DFT results

GeBi4Te7 (P-3m1), at 4 GPa
functional: r2SCAN+rVV10
atomic volume: 30.6 Å³ per atom

Bi2RuScO6 (P4/mmm)
functional: SevenNet-l3i5 (machine-learned potential)
atomic volume: 13.0 Å³ per atom

TiSnS4 (P3m1)
functional: PBE+D3(BJ)
atomic volume: 20.6 Å³ per atom

Mg3Pt3As4 (P-43m)
functional: PET-OMat-S (machine-learned potential)
atomic volume: 21.6 Å³ per atom

WS2 (P63/mmc), +4.5% uniaxial strain along [1-100]
functional: LDA
atomic volume: 17.4 Å³ per atom
measured: unstrained WS2 (P63/mmc): volume 17.68 Å³/atom (diffraction)

ordered Ge0.5Si0.5O2 (I41md)
functional: rigid-ion Morse (force field)
atomic volume: 8.9 Å³ per atom

Zr3N4 (I-43d)
functional: PET-MAD-S 1.6 (machine-learned potential)
atomic volume: 15.8 Å³ per atom

AgAuF4 (I4/mcm), +2% biaxial strain in the (001) plane
functional: PET-OMat-S+D3(BJ) (machine-learned potential)
atomic volume: 15.4 Å³ per atom
measured: unstrained AgAuF4 (I4/mcm): volume 15.12 Å³/atom (diffraction)

gamma-MoC (P-6m2), -0.5% uniaxial strain along [0001]
functional: r²SCAN
atomic volume: 10.3 Å³ per atom

BaMnSb2 (I4/mmm), +1.5% uniaxial strain along [110]
functional: MACE-MPA-0 (machine-learned potential)
atomic volume: 31.0 Å³ per atom
measured: unstrained BaMnSb2 (I4/mmm): volume 31.22 Å³/atom (diffraction)

PdNi3Si4 (Pm)
functional: SevenNet-l3i5 (machine-learned potential)
atomic volume: 12.9 Å³ per atom

La4Zr3O12 (R-3), -1% biaxial strain in the (0001) plane
functional: MACE-MPA-0 (machine-learned potential)
atomic volume: 14.0 Å³ per atom

Sn2HfS6 (P-3m1), -2% biaxial strain in the (0001) plane
functional: PBE+D3(BJ)
atomic volume: 21.6 Å³ per atom

Fe3C (Pnma), -1.5% biaxial strain in the (100) plane
functional: MACE-MPA-0 (machine-learned potential)
atomic volume: 9.3 Å³ per atom
measured: unstrained Fe3C (Pnma): volume 9.67 Å³/atom (80 K, diffraction)

Hf2ZrSnO8 (I-42m)
functional: SevenNet-0+D3(BJ) (machine-learned potential)
atomic volume: 11.4 Å³ per atom

ZrS2 (P21/c)
functional: MACE-MPA-0+D3(BJ) (machine-learned potential)
atomic volume: 19.3 Å³ per atom

NiCuSn2 (P-3m1)
functional: PBE
atomic volume: 18.5 Å³ per atom

ordered InTe0.5Se0.5 (Cm)
functional: PET-OMat-S+D3(BJ) (machine-learned potential)
atomic volume: 32.3 Å³ per atom

AlGe2TaO6 (Fm-3m), at 8 GPa
functional: LDA
atomic volume: 10.6 Å³ per atom

CdAs2O6 (P-31m), -0.75% biaxial strain in the (0001) plane
functional: PBEsol
atomic volume: 11.1 Å³ per atom
measured: unstrained CdAs2O6 (P-31m): volume 10.91 Å³/atom (293 K, diffraction)

double perovskite Ba2ZnMoO6, at 8 GPa
functional: PBEsol
atomic volume: 12.5 Å³ per atom

ordered MoS1.5Se0.5 (R3m)
functional: MACE-MPA-0+D3(BJ) (machine-learned potential)
atomic volume: 18.2 Å³ per atom

LaHfNO2 (I212121)
functional: r²SCAN
atomic volume: 13.9 Å³ per atom

BiSbO4 (Cmmm), at 4 GPa
functional: PBEsol
atomic volume: 13.9 Å³ per atom
measured: BiSbO4 (C2/c) at ambient pressure: volume 12.86 Å³/atom (293 K, diffraction)

IrMn (P4/mmm)
functional: PBEsol
atomic volume: 12.7 Å³ per atom
measured: volume 13.53 Å³/atom (diffraction)

Fe3Co2Pt (P-3m1)
functional: PBE
atomic volume: 12.6 Å³ per atom

Ba3ZrTi2O9 (P4mm)
functional: SCAN
atomic volume: 13.5 Å³ per atom

SrCaVO4 (I4mm), -1.6% uniaxial strain along [001]
functional: PBEsol
atomic volume: 12.2 Å³ per atom

LaYCr2O6 (R3)
functional: PBE
atomic volume: 11.6 Å³ per atom

Pb2ZrSnO6 (R3m)
functional: MACE-MPA-0 (machine-learned potential)
atomic volume: 14.8 Å³ per atom

rutile VO2 (P42/mnm)
functional: MACE-MPA-0 (machine-learned potential)
atomic volume: 10.3 Å³ per atom
measured: volume 9.77 Å³/atom (diffraction)

Pb2SSe (R-3m), +1% biaxial strain in the (0001) plane
functional: PBEsol
atomic volume: 27.3 Å³ per atom